First-principles data

At the r2SCAN meta-GGA level, tetragonal Al₆FeGa₂ in P4/nbm shows a largest atom-resolved magnetic moment of 1.17 μ_B, a magnetisation μ0M of 0.00 T, a magnitude of the spin polarisation P at the Fermi energy of 0.00 % and an energy of the lowest non-ferromagnetic order relative to the ferromagnetic state of -30 meV per magnetic atom.
According to r2SCAN meta-GGA, wurtzite GaP in P63mc has a formation energy of -0.5 eV atom⁻¹. As measured, GaP (F-43m) has a formation enthalpy of -103 kJ/mol (from red phosphorus, at 298 K, by solution calorimetry in liquid tin).
According to r2SCAN meta-GGA, rhombohedral AlCoFe₁₄ in R3m has a mean atomic volume of 12 A^3/atom.
According to r²SCANh, CdGeP₂ chalcopyrite (without spin polarization) has a calculated E_gap of 1.8 eV. Measurements on CdGeP2 (chalcopyrite, I-42d) find a band gap of 1.8 eV (298 K).